Calculated properties

We ran DFT-PBE on Ni2BaP2 in I4/mmm, #139 ((001)-plane biaxial strain: -1%) and found that its density of states within about 0.2 eV of the Fermi level is 0.747 states/eV per atom, its energy relative to the unstrained cell is 1.542 meV/atom and its mean in-plane stress, positive in tension is -1.064 GPa.
We ran DFT-PBE on VTi3O8 in C2/m, #12 (+3% uniaxial deformation along [010]) (remark: doubtful) and found that its density of states within about 0.4 eV of the Fermi level is 0.274 states/eV per atom and its spin polarisation near the Fermi level is 89.84 %.
We ran r²SCAN+rVV10 on VSe2 in P-3m1, #164 (lattice fixed to that of SnSe2) (remark: doubtful) and found that its mean Fermi velocity is 1.736 10⁵ m/s.
We ran SCAN on a sheet of SnBiInSe4 (remark: doubtful) and found that its ionization potential is 5.90 eV.
When β-quartz SiO2 ((10-10)-plane biaxial strain: +3%) is calculated with MACE-MPA-0 (machine-learned potential), the volume is 14.4 Å³ per atom. In experiments on unstrained SiO2 (P6222), the volume is 13.23 Å³/atom (diffraction).
When ZnIn2 in I4/mcm (+0.8% uniaxial strain along [001]) is calculated with AM05, the density of states within about 0.2 eV of the Fermi level is 0.356 states/eV per atom.
We ran DFT-PBEsol on Sn2Co3S2 in R-3m, #166 ((11-20)-plane biaxial strain: -3%) and found that its computed band gap is 0.00 eV. In experiments on unstrained Sn2Co3S2 (R-3m), the band gap is 0 eV (metallic, no gap).
We ran PBE+D3(BJ) on ordered W0.75Mo0.25Se2 in Pmm2, #25 ((010)-plane biaxial strain: +0.75%) and found that its volume is 20.0 Å³ per atom.
When Cs2FeO2 in Ibam is calculated with PBE+U, the largest spin moment on one atom is 3.660 μB.
When 10H-ZnS (initial space group P63mc, form 1) is calculated with Stillinger-Weber (force field), the volume is 19.7 Å³ per atom. Measurements on it find a volume of 19.76 Å³/atom (10-layer polytype, diffraction).
We ran DFT (LDA) on ordered Mg0.5Zn0.5Se in R3m, #160 (remark: without LO-TO splitting) and found that its top optical phonon is 310 cm⁻¹.
We ran DFT-PBEsol on TiZrSn2O6 in P4mm, #99 and found that its volume is 13.4 Å³ per atom.
When Ni2Cu2N in P4/mmm (+1.6% uniaxial strain along [110]) is calculated with DFT-PBE (remark: doubtful), the density of states within about 0.2 eV of the Fermi level is 0.626 states/eV per atom and the spin polarisation near the Fermi level is -39.32 %.
When HgCd3S3Se in P3m1 is calculated with Stillinger-Weber (force field), the elastic constant C44 is 31.14 GPa, the Poisson's ratio (Hill average) is 0.264, the longitudinal speed of sound in a polycrystal is 4.287 km/s, the transverse speed of sound in a polycrystal is 2.428 km/s and the elastic Debye temperature is 272.8 K.
We ran PET-OMat-S (machine-learned potential) on TiTaW2Co12 in Amm2 and found that its bulk modulus is 224 GPa.
When Ag5LaBa2S6 in C2/m, #12 is calculated with MS2, the computed smallest direct gap is 1.645 eV.
We ran DFT-PBE on SnAgNa2 in P63/mmc, #194 and found that its volume is 26.6 Å³ per atom.
When rock-salt FeO is calculated with DFT-r2SCAN, the lattice constant a is 4.276 Å, the density is 6.102 g/cm³ and the mean distance to the nearest neighbour is 2.138 Å. In experiments on it, a = 4.29 Å (cubic) and the density is 6 g/cm³ (wuestite).
When ordered W0.5Mo0.5O3 in Imma, #74 is calculated with DFT-PBEsol, the volume is 13.9 Å³ per atom.
When Zn2Mg2STe3 in Pm, #6 is calculated with DFT-PBEsol, the volume is 27.9 Å³ per atom.
When Mo2W2Se7Te in Pm, #6 ((001)-plane biaxial strain: +1%) is calculated with PBE0@PBE, the computed smallest direct gap is 2.199 eV.
When rhombohedral Al4C3 in R-3m, #166 ((0001)-plane biaxial strain: -0.8%) is calculated with PW91, the hole mass (harmonic mean over directions) is 0.736 m_e, the energy relative to the unstrained cell is 2.026 meV/atom and the mean in-plane stress, positive in tension is -3.490 GPa.
We ran DFT-PBEsol on In3TlSb2Bi2 in Cm, #8 and found that its mean distance from the Tl site to its 4 nearest neighbours is 2.899 Å.
When Al2YLaO6 in P-3m1, #164 is calculated with DFT-PBE, the volume is 12.9 Å³ per atom.